Simulation summary

compound	space group	case	method	remark	result	measured
MoPt2-type VPt₂	No. 71	-	DFT-r2SCAN	-	E_form -0.60 eV per atom	formation enthalpy = -111.6 kJ/mol (direct synthesis calorimetry at 1473 K)
MgPdF4	Cmmm	+1% biaxial strain in the (010) plane	DFT-PBE	-	a 6.810 Å; unit-cell parameter b 6.725 Å; unit cell dimension c 3.416 Å; ρ 4.388 g/cm^3; average nearest-neighbor distance ⟨dNN⟩ 2.057 Å; min. F–1NN distance 2.001 Å	-
Ta2NbSi6	C222	-2% biaxial strain in the (001) plane	SevenNet-l3i5 (machine-learned potential)	-	average volume per atom 14.3 Å^3/atom	-
monoclinic NbTiSi₄	No. 12	biaxial ε∥ = +1.5%, (001) plane	DFT (LDA)	-	density of states within about 0.4 eV of the Fermi energy 0.411 states/eV per atom; energy difference ΔE with respect to the unstrained lattice 5.050 meV/atom; mean in-plane stress (negative in compression) 3.822 GPa	-
rhombohedral ordered ZnGa₀.₅In₁.₅O₄	No. 166	biaxial ε∥ = +1.2%, (0001) plane	DFT-r2SCAN	-	a 6.326 Å; unit cell dimension c 14.98 Å; ρ 6.456 g/cm^3; average nearest-neighbor distance ⟨dNN⟩ 2.050 Å; min. Zn–1NN distance 1.965 Å; largest Zn–ligand distance in the first coordination shell 2.065 Å	-
hexagonal TaWCo₆	No. 187	biaxial ε∥ = +1.5%, (112̄0) plane	DFT-r2SCAN	-	density of states within about 0.2 eV of the Fermi energy 0.927 states/eV per atom	-
Ta2NbVO10	Pm	-	revPBE	-	computed band-gap energy 1.47 eV	-
monoclinic LiCrS₂	No. 12	+0.5% [001] uniaxial strain	DFT-PBEsol	-	a 5.812 Å; unit-cell parameter b 3.440 Å; unit cell dimension c 5.987 Å; ρ 3.414 g/cm^3; average nearest-neighbor distance ⟨dNN⟩ 2.419 Å; min. Li–1NN distance 2.544 Å	unstrained LiCrS2 (ordered NiAs type, P-3m1): density = 3.26 g/cm³ (X-ray density, X-ray diffraction)
Zn2InAl3O8	R-3m	-	WC	-	computed band-gap energy 2.70 eV	-
orthorhombic MnS	No. 36	-	DFT-r2SCAN	doubtful	hole effective mass mh* harmonically averaged over directions 1.014 m0	-
trigonal Li₂RhScO₄	No. 164	-	MACE-MPA-0 (machine-learned potential)	-	E_form -2.09 eV per atom	-
Ga2PSb	P4/mmm	on the lattice of In2PSb	DFT-PBE	-	computed band-gap energy 0.00 eV	-
Sr3CaMn2O6	Cm	-	PBE+U	-	E_form -2.65 eV per atom	-
ZrSnS4	-	sheet, +1% biaxial strain in its plane	GLLB-SC	-	hole effective mass mh* harmonically averaged over directions 0.423 m0	-
cubic Rb₂SeBr₆	No. 225	using the K₂SeBr₆ cell parameters	HSE06@PBE	-	computed direct gap Eg,dir 2.986 eV	-
β′-ZnAg	No. 221	-	WC	-	density of states within about 0.2 eV of the Fermi energy 0.243 states/eV per atom; average Fermi velocity 14.65 10⁵ m/s	-